{"compound": "hexagonal K₆NbAs₄", "space_group": "P6₃mc, no. 186", "method": "DFT-HSE06", "calculated gap of one spin [eV]": 1.95}
{"compound": "orthorhombic Sr₂NiAuSn₄", "space_group": "Amm2, no. 38", "method": "DFT-r2SCAN", "wavelength (dip in reflectance) [nm]": 540, "reflectance (dip in reflectance) [%]": 45}
{"compound": "theta-TaN", "space_group": "P6̄m2, no. 187", "method": "DFT-r2SCAN", "volume [Å³/atom]": 10.8, "experiment": "volume = 10.78 Å³/atom (diffraction)"}
{"compound": "rhombohedral Pt₂Te₂Se", "space_group": "R3̄m, no. 166", "method": "r²SCAN+rVV10", "plasma frequency [eV]": 3.43, "rms Fermi velocity [×10⁵ m/s]": 6.21, "resistivity times mean free path [×10⁻¹⁶ Ω m²]": 27.1, "lowest plasma frequency [eV]": 2.30, "highest plasma frequency [eV]": 3.87, "resistivity times mean free path along best axis [×10⁻¹⁶ Ω m²]": 21.5}
{"compound": "orthorhombic CeRuIn₂", "space_group": "Cmcm, no. 63", "system": "99Ru Mössbauer resonance", "method": "DFT-r2SCAN", "isomer shift against Ru metal (Ru) [mm/s]": -0.60, "quadrupole coupling (Ru) [mm/s]": 1.55, "field gradient Vzz (Ru) [×10²¹ V/m²]": 20.0, "field gradient's asymmetry (Ru)": 0.14}
{"compound": "orthorhombic Ce₄RuPt₃", "space_group": "Pmm2, no. 25", "method": "DFT-r2SCAN", "states at the Fermi level per eV per atom of its element (Ce 5d)": 0.81, "states at the Fermi level per eV per atom of its element (Ce 4f)": 2.00, "states at the Fermi level per eV per atom of its element (Ru 4d)": 0.19, "states at the Fermi level per eV per atom of its element (Pt 5d)": 0.13}
{"compound": "RbNa2PuBr6", "space_group": "R3", "method": "r²SCAN+rVV10 shifted to the HSE06 gap", "onset of direct absorption at 1 per μm [eV]": 5.29, "calculated onset above band gap [eV]": 1.76, "onset of direct absorption at 10 per μm [eV]": 6.14, "direct absorption at 589 nm [per μm]": 0.00, "efficiency of an ideal solar cell 0.5 μm thick by direct absorption [%]": 0.1}
{"compound": "monoclinic C₁₅H₁₄BrN", "space_group": "Cc, no. 9", "method": "r²SCAN+rVV10", "electron density of states mass [m_e]": 15, "effective density of conduction states at 300 K [per cm³]": 1.4e+21, "distance to the next conduction band [eV]": 0.00, "hole mass [m_e]": 3.5, "hole density of states mass [m_e]": 4.2, "effective density of valence states at 300 K [per cm³]": 2.2e+20}
{"compound": "rhombohedral Mg₂ScCr₃Se₈", "space_group": "R3̄m, no. 166", "method": "DFT-r2SCAN", "formation energy [eV/atom]": -1.21}
{"compound": "monoclinic IrPt₃Si₄", "space_group": "Pm, no. 6", "method": "DFT-r2SCAN", "colour CIELAB (L*)": 71, "colour CIELAB (a*)": 0.00, "colour CIELAB (b*)": -2, "colour CIELAB (C*)": 2}
{"compound": "monoclinic ordered Sc₃In₁.₅Ga₀.₅", "space_group": "P2₁/m, no. 11", "method": "DFT-r2SCAN", "states at the Fermi level [per eV per atom]": 0.69}
{"compound": "tetragonal CaMgAgGe₂", "space_group": "I4̄m2, no. 119", "method": "DFT-r2SCAN", "permittivity at 633 nm (ε1)": 3.4, "permittivity at 633 nm (ε2)": 19}
{"compound": "Sc6PtAs2", "space_group": "P-62m", "method": "DFT-r2SCAN", "remark": "metallic, and in good metals electrons carry most of the heat", "bulk over shear modulus": 1.90, "longitudinal sound speed [km/s]": 5.28, "transverse sound speed [km/s]": 2.94, "mean sound speed [km/s]": 3.27, "Debye temperature [K]": 356, "minimum lattice thermal conductivity [W/(m K)]": 0.83}
{"compound": "orthorhombic NaMnPdO₄", "space_group": "Imma, no. 74", "method": "r²SCAN+U", "mean electron effective mass [m_e]": 0.95}
{"compound": "orthorhombic TlMnP₃O₉", "space_group": "Pnma, no. 62", "method": "r²SCAN+U", "formation energy [eV/atom]": -2.31}
{"compound": "MnV3(PO4)4", "space_group": "Pm", "method": "DFT-HSE06", "calculated least direct gap [eV]": 1.08}